compound  symmetry  lab value  method  remark  result
MoNa2O6Tc  P-1  -  r2SCAN  -  largest atom-resolved magnetic moment 1.25 Bohr magnetons; net magnetization 0.00 T; Fermi-level spin polarization magnitude 0.0 %; energy of the lowest non-ferromagnetic order relative to the ferromagnetic state -198.2 meV per magnetic atom
F15V3Zr2  P2/m  -  r²SCAN+U  -  largest atom-resolved magnetic moment 2.05 Bohr magnetons; net magnetization 0.00 T; energy of the lowest non-ferromagnetic order relative to the ferromagnetic state -6 meV per magnetic atom
Ti2MoN3  P-62m  -  r2SCAN  -  largest atom-resolved magnetic moment 0.12 Bohr magnetons; net magnetization 0.10 T; Fermi-level spin polarization magnitude 40 %; energy of the lowest non-ferromagnetic order relative to the ferromagnetic state 2 meV per magnetic atom
Li4Ni3W2O11  P1  -  r²SCAN+U  the magnetic order is undecided  largest atom-resolved magnetic moment 1.67 Bohr magnetons; net magnetization 0.12 T; energy of the lowest non-ferromagnetic order relative to the ferromagnetic state -13 meV per magnetic atom
Eu2O(OH)Cl  C2/m  -  PBE  -  largest atom-resolved magnetic moment 6.58 Bohr magnetons; net magnetization 1.50 T; Fermi-level spin polarization magnitude 87 %; energy of the lowest non-ferromagnetic order relative to the ferromagnetic state 1 meV per magnetic atom
Co22Lu6P  Fm-3m  -  r2SCAN  -  largest atom-resolved magnetic moment 1.96 Bohr magnetons; net magnetization 0.97 T; Fermi-level spin polarization magnitude 59 %; energy of the lowest non-ferromagnetic order relative to the ferromagnetic state 163 meV per magnetic atom
KFe2Cr2Se5  R3m  -  r2SCAN  -  largest atom-resolved magnetic moment 3.09 Bohr magnetons; net magnetization 0.00 T; Fermi-level spin polarization magnitude 0.0 %; energy of the lowest non-ferromagnetic order relative to the ferromagnetic state -20 meV per magnetic atom
CCrO3  C2/c  -  r²SCAN+U  -  largest atom-resolved magnetic moment 3.15 Bohr magnetons; net magnetization 0.00 T; energy of the lowest non-ferromagnetic order relative to the ferromagnetic state -9 meV per magnetic atom
Sm3AgC  Pm-3m  -  r2SCAN  4f moments left out; the magnetic order is undecided  largest atom-resolved magnetic moment 0.10 Bohr magnetons; net magnetization 0.07 T; Fermi-level spin polarization magnitude 28 %; energy of the lowest non-ferromagnetic order relative to the ferromagnetic state 1 meV per magnetic atom
Cr(SeO4)F  P4/n  -  r²SCAN+U  -  largest atom-resolved magnetic moment 2.41 Bohr magnetons; net magnetization 0.00 T; energy of the lowest non-ferromagnetic order relative to the ferromagnetic state -16 meV per magnetic atom
Cu2GeMn2S5  C2  -  r2SCAN  -  largest atom-resolved magnetic moment 4.03 Bohr magnetons; net magnetization 0.00 T; energy of the lowest non-ferromagnetic order relative to the ferromagnetic state -101.7 meV per magnetic atom
Bi2FGdO4  P2/m  -  r2SCAN  -  largest atom-resolved magnetic moment 6.89 Bohr magnetons; net magnetization 0.00 T; energy of the lowest non-ferromagnetic order relative to the ferromagnetic state -1 meV per magnetic atom
Mn3O5  C2/m  -  r²SCAN+U  the magnetic order is undecided  largest atom-resolved magnetic moment 3.39 Bohr magnetons; net magnetization 1.41 T; Fermi-level spin polarization magnitude 100 %; energy of the lowest non-ferromagnetic order relative to the ferromagnetic state 0.0 meV per magnetic atom
CdCr2Se4  P6_3mc  CdCr2Se4 (spinel, Fd-3m): saturation magnetisation 0.448 T (4.2 K)  r2SCAN  -  largest atom-resolved magnetic moment 3.01 Bohr magnetons; net magnetization 0.45 T; energy of the lowest non-ferromagnetic order relative to the ferromagnetic state 4.2 meV per magnetic atom
hexagonal CoMnSi  -  CoMnSi (TiNiSi type, Pnma): ordered moment 3 μB (for Mn, approximate)  PBE  -  largest atom-resolved magnetic moment 2.46 Bohr magnetons; net magnetization 0.00 T; Fermi-level spin polarization magnitude 0.0 %; energy of the lowest non-ferromagnetic order relative to the ferromagnetic state -5 meV per magnetic atom
Co4Cs3O8  P2  -  r²SCAN+U  -  largest atom-resolved magnetic moment 2.90 Bohr magnetons; net magnetization 0.04 T; energy of the lowest non-ferromagnetic order relative to the ferromagnetic state -376 meV per magnetic atom
F6FeNa2  P-31m  -  r²SCAN+U  the magnetic order is undecided  largest atom-resolved magnetic moment 3.29 Bohr magnetons; net magnetization 0.00 T; energy of the lowest non-ferromagnetic order relative to the ferromagnetic state -1 meV per magnetic atom
CoCrO(AsO4)  C2/c  -  PBE+U  -  largest atom-resolved magnetic moment 2.58 Bohr magnetons; net magnetization 0.00 T; energy of the lowest non-ferromagnetic order relative to the ferromagnetic state -8 meV per magnetic atom
FeGaMn3S6  C2  -  r2SCAN  -  largest atom-resolved magnetic moment 4.07 Bohr magnetons; net magnetization 0.00 T; energy of the lowest non-ferromagnetic order relative to the ferromagnetic state -265 meV per magnetic atom
LiMn2NI2  I4mm  -  r2SCAN  -  largest atom-resolved magnetic moment 3.72 Bohr magnetons; net magnetization 0.00 T; energy of the lowest non-ferromagnetic order relative to the ferromagnetic state -294.9 meV per magnetic atom
Hg2CuTi-type CoGaMn2  -  net moment 0.512 μB/atom (at 2 K, by magnetometry, on a single crystal)  PBE  -  largest atom-resolved magnetic moment 2.74 Bohr magnetons; net magnetization 0.49 T; Fermi-level spin polarization magnitude 89 %
CsFeO2  Cc  CsFeO2 (Pbca): ordered moment 3.9 μB (for Fe, neutron powder diffraction)  r²SCAN+U+rVV10  -  largest atom-resolved magnetic moment 3.66 Bohr magnetons; net magnetization 0.00 T; energy of the lowest non-ferromagnetic order relative to the ferromagnetic state -350 meV per magnetic atom
MnSn  P6_3/mmc  -  r2SCAN  the magnetic order is undecided  largest atom-resolved magnetic moment 3.61 Bohr magnetons; net magnetization 0.91 T; Fermi-level spin polarization magnitude 4 %; energy of the lowest non-ferromagnetic order relative to the ferromagnetic state 1 meV per magnetic atom
Cl2Eu2Te  P-3m1  -  r²SCAN+rVV10  -  largest atom-resolved magnetic moment 6.87 Bohr magnetons; net magnetization 1.08 T; energy of the lowest non-ferromagnetic order relative to the ferromagnetic state 0.0 meV per magnetic atom
CrF3  R-3c  ordered moment 3 μB (for Cr, 4.2 K)  r²SCAN+U  -  largest atom-resolved magnetic moment 2.40 Bohr magnetons; net magnetization 0.00 T; energy of the lowest non-ferromagnetic order relative to the ferromagnetic state -7.2 meV per magnetic atom
AsFeSb  Pmn2_1  -  r2SCAN  the magnetic order is undecided  largest atom-resolved magnetic moment 1.71 Bohr magnetons; Fermi-level spin polarization magnitude 0.0 %
Br7MoTc  Amm2  -  r²SCAN+rVV10  -  largest atom-resolved magnetic moment 1.88 Bohr magnetons; net magnetization 0.00 T; energy of the lowest non-ferromagnetic order relative to the ferromagnetic state -75.5 meV per magnetic atom
Fe2MnO6Ti  R3  -  r²SCAN+U  -  largest atom-resolved magnetic moment 4.08 Bohr magnetons; net magnetization 0.56 T; energy of the lowest non-ferromagnetic order relative to the ferromagnetic state -164.7 meV per magnetic atom
Mn2O3  Cc  Mn2O3 (Pbca): ordered moment 3.5 μB (for Mn, 2 K, neutron powder diffraction)  r²SCAN+U  -  largest atom-resolved magnetic moment 3.46 Bohr magnetons; net magnetization 1.80 T; energy of the lowest non-ferromagnetic order relative to the ferromagnetic state 10 meV per magnetic atom
KLaRe2O6  Pmma  -  r2SCAN  -  largest atom-resolved magnetic moment 1.06 Bohr magnetons; net magnetization 0.00 T; energy of the lowest non-ferromagnetic order relative to the ferromagnetic state -371 meV per magnetic atom
K3Mo5O15  P4/mbm  -  r²SCAN+U  the magnetic order is undecided  largest atom-resolved magnetic moment 0.36 Bohr magnetons; net magnetization 0.09 T; Fermi-level spin polarization magnitude 20 %
Ge3LiMn8  Immm  -  r2SCAN  -  largest atom-resolved magnetic moment 3.58 Bohr magnetons; net magnetization 0.69 T; Fermi-level spin polarization magnitude 46 %; energy of the lowest non-ferromagnetic order relative to the ferromagnetic state -117 meV per magnetic atom